Y3CuSnSe7 (P63); MACE-MPA-0 (machine-learned potential); cell volume per atom 24.9 Å³/atom
In7PBi4Sb2 (R3m); SevenNet-l3i5 (machine-learned potential); cell volume per atom 37.4 Å³/atom
ordered ZrTe0.75Se1.25 (Pm); SevenNet-l3i5 (machine-learned potential); cell volume per atom 28.4 Å³/atom
Ta6FeSb2 (P-62m); MACE-MPA-0 (machine-learned potential); cell volume per atom 18.0 Å³/atom
L1₁-ordered PtCu; r2SCAN meta-GGA; cell volume per atom 13.6 Å³/atom
BaMgCdGa2 (F222); r2SCAN meta-GGA; cell volume per atom 25.3 Å³/atom
PbZnS2 (I-42d); HSE06 hybrid DFT; cell volume per atom 24.5 Å³/atom
CaPt3Si2 (P6/mmm); r2SCAN meta-GGA; cell volume per atom 17.0 Å³/atom
P4Ta2O11 (P-1); DFT (PBEsol); cell volume per atom 15.2 Å³/atom
Ti2VSi2 (P4/mbm); r2SCAN meta-GGA; cell volume per atom 14.5 Å³/atom
IrPt4Al5 (P4/mmm); HSEsol; cell volume per atom 13.9 Å³/atom
hcp Ru, under biaxial strain of -0.8% in the (0001) plane; DFT-LDA; cell volume per atom 12.9 Å³/atom [measured: unstrained Ru (P63/mmc): volume 13.55 Å³/atom (diffraction)]
HfIrCuIn (F-43m); PET-OMat-S (machine-learned potential); cell volume per atom 17.0 Å³/atom
PbO2 (I41/amd), +3% biaxial strain in the (100) plane; r2SCAN meta-GGA; cell volume per atom 16.6 Å³/atom [measured: unstrained PbO2 (P42/mnm): volume 13.87 Å³/atom (diffraction)]
InGa5Te3Se3 (Cm); rev-vdW-DF2; cell volume per atom 28.7 Å³/atom
3R-NbS2 (R3m); GFN1-xTB (tight binding) (remark: doubtful: it relaxed to a cell whose proportions differ from the given one's by over 8%); cell volume per atom 15.9 Å³/atom
C8H8BrNO2 (P21); PET-OMat-S+D3(BJ) (machine-learned potential); cell volume per atom 10.4 Å³/atom [measured: volume 10.97 Å³/atom (296 K, diffraction)]
Sr3GeO (Pnma); DFT (PBEsol); cell volume per atom 25.3 Å³/atom [measured: volume 25.73 Å³/atom (diffraction)]
Hf2ZrSe4Te2 (P-3m1); vdW-DF2; cell volume per atom 30.5 Å³/atom
ordered Ga0.5Al0.5S (I4/mcm); MACE-MPA-0 (machine-learned potential); cell volume per atom 21.1 Å³/atom
CeNiSi (P63/mmc); r2SCAN meta-GGA; cell volume per atom 18.6 Å³/atom
LaCsSe2 (R-3m); DFT (PBEsol); cell volume per atom 34.9 Å³/atom
BaPd2Zn (Pmmn); SevenNet-l3i5 (machine-learned potential); cell volume per atom 24.3 Å³/atom
MnGaSn (I4/mmm), spins alternating (001) planes; r2SCAN meta-GGA; cell volume per atom 18.9 Å³/atom